{"formula": "Ca3InO", "sg": "Pm-3m", "xc": "MACE-MPA-0 (machine-learned potential)", "atomic volume [A^3/atom]": 24}
{"formula": "TiRh3", "sg": "Pm-3m", "case": "+1.5% uniaxial strain along [111]", "xc": "HSE03", "atomic volume [A^3/atom]": 14, "measured": "unstrained TiRh3 (Pm-3m): volume 13.96 Å³/atom (diffraction)"}